When orthorhombic ZnSiN2 (space group Pna21) (-0.5% biaxial strain in the (001) plane) is calculated with r²SCAN, the cell parameter a is 5.211 Å, the b lattice parameter is 6.226 Å, the unit-cell parameter c is 5.036 Å, the ρ is 4.938 g/cm3, the avg. NN distance rNN is 1.808 Å and the shortest center-to-vertex distance in the Si coordination polyhedron is 1.732 Å. In experiments on ZnSiN2 (Pna21), a = 5.246, b = 6.28, c = 5.022 Å (powder XRD, on the paper's own axes). We ran PBE on La2FeAlO6 (space group Fm-3m) (remark: not the ground state) and found that its cell parameter a is 7.631 Å, its ρ is 6.826 g/cm3 and its avg. NN distance rNN is 2.056 Å. We ran PBE on GeSi13 (space group R3m, no. 160) (under uniaxial strain of -2% in the [1-100] direction) and found that its cell parameter a is 3.827 Å, its unit-cell parameter c is 66.69 Å, its ρ is 2.546 g/cm3, its avg. NN distance rNN is 2.353 Å, its shortest center-to-vertex distance in the Ge coordination polyhedron is 2.372 Å and its first-shell Ge bond distance (max.) is 2.421 Å. We ran r²SCAN on Sn5Se2Te3 (space group R-3m, no. 166) (under uniaxial strain of +1.2% in the [0001] direction) and found that its cell parameter a is 4.391 Å, its unit-cell parameter c is 54.45 Å, its ρ is 6.214 g/cm3, its avg. NN distance rNN is 3.104 Å, its shortest center-to-vertex distance in the Te coordination polyhedron is 3.169 Å and its first-shell Te bond distance (max.) is 3.176 Å. We ran PBE on DyFe3Ge2 (space group P6/mmm, no. 191) and found that its cell parameter a is 5.222 Å and its unit-cell parameter c is 3.865 Å. When Hf3TiO8 (space group Amm2, no. 38) is calculated with PBEsol, the cell parameter a is 3.512 Å, the b lattice parameter is 7.019 Å, the unit-cell parameter c is 10.27 Å, the ρ is 9.336 g/cm3 and the avg. NN distance rNN is 1.998 Å. We ran PBE on Y4Ni13C4 (space group Cmmm, no. 65) and found that its cell parameter a is 11.73 Å, its b lattice parameter is 11.98 Å and its unit-cell parameter c is 3.858 Å. We ran PBEsol on AuBiNb2O6 (space group Pmm2) (-1.5% biaxial strain in the (100) plane) and found that its cell parameter a is 3.711 Å, its b lattice parameter is 7.486 Å, its unit-cell parameter c is 4.582 Å, its ρ is 8.973 g/cm3, its avg. NN distance rNN is 2.053 Å and its shortest center-to-vertex distance in the Au coordination polyhedron is 2.750 Å.